Calculated properties

| Compound | Symmetry | Case | Theory | Remark | Result | expt. |
|---|---|---|---|---|---|---|
| GeOTi₂ | Cmmm, orthorhombic | at the lattice parameters of Ti₂SnO | PBEsol | - | average nearest-neighbor distance 2.214 Å; ⟨d⟩ from the Ge site to its 8 NNs 2.824 Å | - |
| AsCrNi | P-62m, hexagonal | -1.2% isotropic strain within the (0001) plane | LAK | - | near-Fermi-level density of states (DOS, window half-width ≈ 0.2 eV) 0.252 states/eV per atom; degree of spin polarisation around E_F 3.30 %; largest atomic spin magnetic moment 3.381 Bohr magnetons | unstrained AsCrNi (P-62m): ordered moment 1.25 μB (powder, for Cr, neutron diffraction) |
| S₄SnTi | - | sheet | revPBE | - | valence band maximum below the vacuum level 6.36 eV | - |
| N₄NbTa₂Ti | P3m1, trigonal | +1% biaxial strain in (0001), no Poisson relaxation | PBEsol | - | near-Fermi-level density of states (DOS, window half-width ≈ 0.4 eV) 0.317 states/eV per atom; strain energy E_s 5.261 meV atom⁻¹; direction-averaged in-plane stress σ_ip (positive for tension) 8.002 GPa | - |
| La₂O₆PbSn | R-3, rhombohedral | +2% biaxial strain in (0001), no Poisson relaxation | LDA | - | calculated E_g^dir 2.551 eV | - |
| Ge₇Pb | P3m1, trigonal | - | PBEsol | - | volume 24.8 Å^3/atom | - |
| O₂Sn | P6₂22, hexagonal | - | PBE0 | - | calculated electronic band gap 4.28 eV | O2Sn (phase not stated): band gap 3.5 eV (before swift heavy ion irradiation) |
| I₃PbTl | Pm-3m, cubic | - | revPBE | - | hole effective mass m_h* harmonically averaged over directions 0.169 m_0; isotropic shear modulus μ (Hill approximation) 5.01 GPa; E_VRH 13.30 GPa; stiffness matrix element C11 30.31 GPa; stiffness matrix element C12 4.23 GPa | - |
| Co3Ni2Si10 | Immm | -1.2% uniaxial strain along [100] | PBE | - | near-Fermi-level density of states (DOS, window half-width ≈ 0.4 eV) 0.218 states/eV per atom; strain energy E_s 1.272 meV atom⁻¹; uniaxial stress σ (positive in tension) -2.572 GPa | - |
| O₂Si | P2₁3, cubic | - | HSE06@PBE | - | calculated E_g^dir 7.500 eV | O2Si (P42/mnm): optical gap 8.75 eV (single crystal, 290 K, optical absorption threshold) |
| Ba3In2O5F2 | I4/mmm | - | PBEsol | - | lowest zone-center optical phonon frequency (negative if imaginary) 39.93 1/cm | - |
| Mn | Im-3m | - | PBEsol | not the ground state | stiffness matrix element C12 257.0 GPa; stiffness matrix element C44 144.2 GPa; largest atomic spin magnetic moment 0.687 Bohr magnetons; Voigt-Reuss-Hill Poisson ratio ν_VRH 0.399 | Mn (cubic): Poisson's ratio 0.24; Mn (γ): ordered moment 2.4 μB (for Mn, antiferromagnetic) |
| cubic BaF2 | Fm-3m | - | PET-OMat-S (machine-learned potential) | - | volume 20.7 Å^3/atom | volume 19.86 Å³/atom (diffraction) |
| CoRh | R-3m, rhombohedral | at a pressure of 4.5 GPa | PBEsol | - | near-Fermi-level density of states (DOS, window half-width ≈ 0.2 eV) 1.496 states/eV per atom; average Fermi velocity 3.648 10⁵ m/s; degree of spin polarisation around E_F -15.61 %; largest atomic spin magnetic moment 1.750 Bohr magnetons | - |
| Ta₃W₂ | Fmmm, orthorhombic | - | LDA | - | calculated electronic band gap 0.00 eV | - |
| Cs₂I₆InK | Fm-3m, cubic | - | HSE06@PBE | - | calculated E_g^dir 2.142 eV | - |
| Cl₂NbS₂ | C2/m, monoclinic | uniaxially strained by -2.4% along [001] | PBE+D3(BJ) | doubtful | average electron effective mass 2.00 m_0 | - |
| Ga2AlSb3 | I-4m2 | - | SevenNet-l3i5 (machine-learned potential) | - | stiffness matrix element C44 20.99 GPa; Voigt-Reuss-Hill Poisson ratio ν_VRH 0.271; empirically estimated Vickers hardness 2.578 GPa; longitudinal wave speed c_L in a polycrystal 3.312 km/s; S-wave velocity of the polycrystalline material 1.858 km/s; θ_D from elastic constants 198.7 K | - |
| ZrSnS4 | - | sheet | PBE | - | conduction band minimum below the vacuum level 6.32 eV | - |
| FeNi₂Pt | Pmm2, orthorhombic | +1.5% strain along [100], no Poisson relaxation | PBEsol | - | magnetic moment per atom 1.18 Bohr magnetons per atom | - |
| cubic CdF₃K | Pm-3m, cubic | - | PBEsol | - | mass per unit volume 4.120 g/cc; average nearest-neighbor distance 2.372 Å; cell parameter a 4.380 Å; ⟨d⟩ from the Cd site to its 6 NNs 2.190 Å | - |
| CdPb₃SeTe₃ | Pmmm, orthorhombic | - | PBE | without LO-TO splitting | highest optical phonon frequency at Γ 117 1/cm | - |
| Hf₂S₈TiZr | P2/m, monoclinic | +1.12% [010]/[001] shear strain | PET-OMAD-S+D3(BJ) (machine-learned potential) | - | strain energy E_s 0.165 meV atom⁻¹; shear stress 0.233 GPa | - |
| O₅Ta₂ | Pmmn, orthorhombic | uniaxially strained by -1.5% along [001] | PBE | - | longest Ta bond length in the first coordination shell 2.230 Å; mean strain normal to the load axis 0.184 % | - |